Simulation summary

With PBEsol, we obtain for rhombohedral Zr2GaN (No. 166) a V/N of 16 Å3/atom. Calculations on tetragonal HfZr2Cu (No. 123) with rMS-RPBEl yield a V/N of 20 Å3/atom. Calculations on trigonal ordered Ba0.5Ca0.5ZnAl (No. 164) with PET-OMAD-S (machine-learned potential) yield a V/N of 24 Å3/atom. With PBEsol, we obtain for orthorhombic Sr2IrPdN2 (No. 47) a V/N of 18 Å3/atom. With r2SCAN, we obtain for TiOsTe (F-43m) a V/N of 19 Å3/atom. Calculations on tetragonal VOsPt2 (No. 123) with r2SCAN+rVV10 yield a V/N of 14 Å3/atom. With MACE-MPA-0 (machine-learned potential), we obtain for TiNbWRu (Pmmm) a V/N of 16 Å3/atom. In experiments on unstrained BaTe (Fm-3m), the volume is 42.62 Å³/atom (diffraction). Calculations on B2 BaTe (-1% biaxial strain in the (001) plane) with PBEsol yield a V/N of 36 Å3/atom. With r2SCAN, we obtain for Pb2Ge2STe3 (R3m) (+3.6% biaxial strain in the (0001) plane) a V/N of 31 Å3/atom. With PBEsol, we obtain for rhombohedral CaBi2ZrO6 (No. 148) a V/N of 15 Å3/atom. With r2SCAN, we obtain for Y2ScInN4 (Cmmm) a V/N of 13 Å3/atom. With r2SCAN+rVV10, we obtain for TlNbOBr4 (C2) (at 2 GPa) a V/N of 25 Å3/atom. Calculations on orthorhombic RbKAuAs (No. 40) with PBEsol yield a V/N of 30 Å3/atom. With r2SCAN, we obtain for rhombohedral Nb3WNi2Al6 (No. 160) a V/N of 14 Å3/atom. With LDA, we obtain for tetragonal Li4OBrI (No. 107) a V/N of 16 Å3/atom. With SOGGA, we obtain for Ba2SrIn2As4 (C2/m) a V/N of 29 Å3/atom. With N12, we obtain for orthorhombic BaAgAsO4 (No. 63) a V/N of 17 Å3/atom. Calculations on monoclinic HfZr2N (No. 5) with LDA yield a V/N of 17 Å3/atom. With HSE06, we obtain for hexagonal LuZrCu2Ga2 (No. 187) a V/N of 18 Å3/atom. Calculations on MoWNi8 (P4/m) with PET-OMAD-S (machine-learned potential) yield a V/N of 11 Å3/atom. Calculations on tetragonal BeTe (No. 136) with HSE06 yield a V/N of 23 Å3/atom. Calculations on orthorhombic Sc3HfZr2Ru6 (No. 71) with HSE06 yield a V/N of 17 Å3/atom. Experimentally, MgTe (P63mc) has a volume of 33.00 Å³/atom (diffraction). With r2SCAN, we obtain for cubic MgTe (No. 216) a V/N of 34 Å3/atom. With r2SCAN, we obtain for trigonal Na6OPo2 (No. 164) a V/N of 25 Å3/atom.